First-principles data

[LDA] Y6InBiO2 (space group Fm-3m), +1% uniaxial strain along [110]: computed band-gap energy = 0.00 eV
[r²SCAN] MgZn2CdS3Se (space group Cm): electron effective mass = 0.19 m0
[r2SCAN+D3(BJ)] monoclinic HfZr3S8 (hafnium zirconium sulfide) (space group Pm): enthalpy of formation = -1.88 eV/atom
[HSE06] Y2ZrZn (space group P4mm): computed band-gap energy = 0.00 eV
[DD-RSH-CAM+SOC] monoclinic In2GaAlTe4 (indium gallium aluminum telluride) (space group C2): computed band-gap energy = 1.05 eV
[MS0] tetragonal intermetallic TaCu5Al4 (space group P4/mmm): DOS within ~0.2 eV of E_F = 0.263 states/eV per atom
[r2SCAN+D3(BJ)] cubic Mg6ZrO8 (magnesium zirconium oxide) (space group Fm-3m) (remark: without LO-TO splitting): highest-frequency Γ mode without LO–TO splitting = 694 cm-1
[r²SCAN] rhombohedral intermetallic CaCu (space group R-3m): computed band-gap energy = 0.00 eV
[PET-OMat-S (machine-learned potential)] monoclinic Cu2TiSe3 (copper titanium selenide) (space group C2/m): bulk modulus K = 48 GPa
[r²SCAN] orthorhombic intermetallic Ti3MoIr2 (space group Cmmm), under biaxial strain of -0.5% in the (001) plane: a = 4.377 Å, lattice constant b = 13.09 Å, length of lattice vector c = 3.120 Å, ρ = 11.60 g/cm³, mean NN distance = 2.667 Å, minimum first-shell distance around Ti = 2.647 Å
[SCAN] orthorhombic ScZnGaSi (scandium zinc gallium silicide) (space group Pmmm): DOS within ~0.2 eV of E_F = 0.370 states/eV per atom, avg. Fermi velocity v_F = 6.949 10⁵ m/s
[MGGAC] monoclinic Ba2LaBiO6 (barium lanthanum bismuth oxide) (space group C2/m), -4.5% [010] uniaxial strain: computed band-gap energy = 3.35 eV; vs observed: unstrained Ba2LaBiO6 (C2/m): band gap 1.6 eV (optical absorption)
[PET-MAD-S 1.6 (machine-learned potential)] rhombohedral Ge5S3Se2 (space group R-3m) (remark: without LO-TO splitting): highest-frequency Γ mode without LO–TO splitting = 254 cm-1
[MACE-MPA-0 (machine-learned potential)] monoclinic Se2Te5Zn7 (space group C2/m): minimum optical phonon frequency ω_min at the Γ point (imaginary modes negative) = -75.00 cm-1
[PBEsol] trigonal BaSrCu2Si2 (barium strontium copper silicide) (space group P-3m1) (remark: without LO-TO splitting): highest-frequency Γ mode without LO–TO splitting = 293 cm-1
[r²SCAN] trigonal AsGa3Sb2 (space group P3m1), at a pressure of 4 GPa: DOS within ~0.2 eV of E_F = 0.016 states/eV per atom